DFT results

Calculations on Co4GaAl2Sn [Pmmm, orthorhombic] with DFT-LDA yield a calculated bandgap of 0.0 eV. Experimentally, unstrained SrCu2O2 (tetragonal, I41/amd) has a band gap of 3.3 eV (direct). With r²SCAN, we obtain for SrCu2O2 [I4_1/amd, tetragonal] ((001) plane strained biaxially by +1%) a calculated bandgap of 2.2 eV. Experiment gives unstrained ScNbO4 (monoclinic wolframite-type, P2/c) a band gap of 4.8 eV (powder, UV-vis diffuse reflectance). With HSE, we obtain for wolframite-type ScNbO4 [P2/c, monoclinic] ((001) plane strained biaxially by +1%) a calculated bandgap of 5.1 eV. Calculations on ZrCdZn2 [F-43m, cubic] with rSCAN yield a calculated bandgap of 0.0 eV. With DFT-LDA, we obtain for ScTi2Nb3Mo3Ga3 [Cmm2] a calculated bandgap of 0.0 eV. With DD-r2SCANH, we obtain for Al2Si2O7 [C2/m] a calculated bandgap of 9.3 eV. With PBEsol+DMFT, we obtain for Ta2MoLi [P4/mmm] a calculated bandgap of 0.0 eV. Calculations on Ca2ZrMnO6 [Fm-3m, cubic] (using the Sr2ZrMnO6 cell parameters) with MS-B86bl yield a calculated bandgap of 2.0 eV. Calculations on InAl3P3Bi [P3m1, trigonal] (at 4.5 gigapascals) with HSE (remark: doubtful) yield a calculated bandgap of 0.3 eV. With sX-LDA, we obtain for BaSbSi [P-6m2, hexagonal] (using the BaGeSi cell parameters) a calculated bandgap of 0.0 eV. With r2SCAN50, we obtain for InGa5As3Sb3 [P3m1, trigonal] ((0001)-plane biaxial strain: +2.4%, cell clamped out of plane) a calculated bandgap of 2.1 eV. Calculations on Pb3PtS7Te [R3m, rhombohedral] with GW (G0W0@r2SCAN) yield a calculated bandgap of 1.2 eV. Calculations on VNb [Cmmm, orthorhombic] with WC yield a calculated bandgap of 0.0 eV. Calculations on InAl2GaAs2Sb2 [Pm, monoclinic] ((010) plane strained biaxially by +1.5%) with HISS+SOC yield a calculated bandgap of 0.8 eV. When unstrained Ni3Sn4 (C2/m) is measured, the band gap is 0 eV (metallic, no gap). Calculations on Ni3Sn4 [C2/m, monoclinic] (applied [010]–[100] shear of +3.6%) with BLYP yield a calculated bandgap of 0.0 eV. Calculations on La3CuSnSe7 [P6_3, hexagonal] ((0001) plane strained biaxially by -2.4%) with HISS yield a calculated bandgap of 2.4 eV. With evGW0@r2SCAN, we obtain for Li4AgCl5 [R3m, rhombohedral] (-2% uniaxial strain parallel to [1-100]) a calculated bandgap of 5.5 eV. With r²SCAN, we obtain for AuInSe2 [R-3m, rhombohedral] a calculated bandgap of 0.3 eV. Calculations on Mg2Cd3S5 [R-3m] with r²SCAN yield a calculated bandgap of 1.6 eV. With HSE, we obtain for La5TiIn2N2 [I4/mmm, tetragonal] a calculated bandgap of 0.0 eV. Calculations on W2InGaO8 [Imm2] (at 4.5 GPa) with HSE12 yield a calculated bandgap of 0.0 eV. Calculations on MgNbRh2 [P4/mmm, tetragonal] with r²SCAN yield a calculated bandgap of 0.0 eV. As measured, unstrained ThNF (R-3m) has a band gap of 3.0 eV (approximate experimental value). Calculations on ThNF [R-3m, rhombohedral] ((0001) plane strained biaxially by +1.5%) with HSE yield a calculated bandgap of 3.3 eV. Calculations on CsKIn2Pb2 [P4mm, tetragonal] with DFT-LDA yield a calculated bandgap of 0.0 eV.